Crystal; Space group; Theory; Calculated band gap [eV]; observed
Zr4Fe; I4/m; DFT (r2SCAN); 0.0; -
VCr2O6; P4_2/mnm; r2SCAN+U; 0.0; -
NpRb3F6; P2_1/c; DFT (r2SCAN); 1.1; -
K2As; R-3m; hybrid DFT (HSE06); 0.5; -
Al2Te2O7; C2/c; hybrid DFT (HSE06); 4.2; -
Fe2B; Fddd; DFT (r2SCAN); 0.0; Fe2B (I4/mcm): band gap 0 eV (a metal, no gap)
ZnNi2La5; I4/mcm; DFT (r2SCAN); 0.0; -
SnSe2; I-42d; hybrid DFT (HSE06); 2.0; SnSe2 (1T layered hexagonal (trigonal), P-3m1): band gap 1.0 eV (optical absorption)
FeSi-type RuSi; P2_13; GW (G₀W₀@HSE06); 0.6; band gap 0.31 eV (activated resistivity)
CuPtPdHf; I-4m2; DFT (r2SCAN); 0.0; -
Sn2P2S6; C2/m; hybrid DFT (HSE06); 1.6; -
Cd2LiCs3F9; P-3m1; DFT (r2SCAN); 0.0; -
PbCe2At2; P-3m1; hybrid DFT (HSE06); 0.5; -
ordered Rb0.5Na0.5FeI4; P-3; hybrid DFT (HSE06); 2.3; -
ZnBiF5; C2/c; hybrid DFT (HSE06); 5.4; -
low clinoenstatite MgSiO3; -; hybrid DFT (HSE06); 6.7; MgSiO3 (enstatite, Pbca): band gap 8.8 eV (300 K, normal-incidence specular reflectance)
ZnNi2FeC; P4/mmm; hybrid DFT (HSE06); 0.0; -
SnY4Te4; C2/m; r2SCAN+rVV10; 0.0; -
KSr2PuCl8; P2/m; hybrid DFT (HSE06); 3.7; -
Mn2CoO6; Cmce; hybrid DFT (HSE06); 2.6; -
Zr4NbAu3; P4/mmm; DFT (r2SCAN); 0.0; -
Cs3CuMn2Cl9; C2/m; r2SCAN+U+rVV10; 0.5; -
CoNaAsCl6; P312; hybrid DFT (HSE06); 3.7; -
HfPu3Na4Te8; R-3m; hybrid DFT (HSE06); 0.0; -
ordered Mg0.75Cd0.25O; Pmmm; hybrid DFT (HSE06); 3.4; -
C10H16O4; P21; hybrid DFT (HSE06); 6.0; -
TiCaCsBr6; C2; hybrid DFT (HSE06); 2.7; -
In2Sr2O5; C2/m; hybrid DFT (HSE06); 3.0; -
Na2LiAlSb2; Ibam; hybrid DFT (HSE06); 1.1; -
IrS2; Pnma; GW (G₀W₀@r2SCAN); 1.0; optical gap 0.9 eV (300 K, direct)
Ag5Pt3; C2/m; DFT (r2SCAN); 0.0; -
VCu2LiSe4; P-42m; hybrid DFT (HSE06); 1.6; -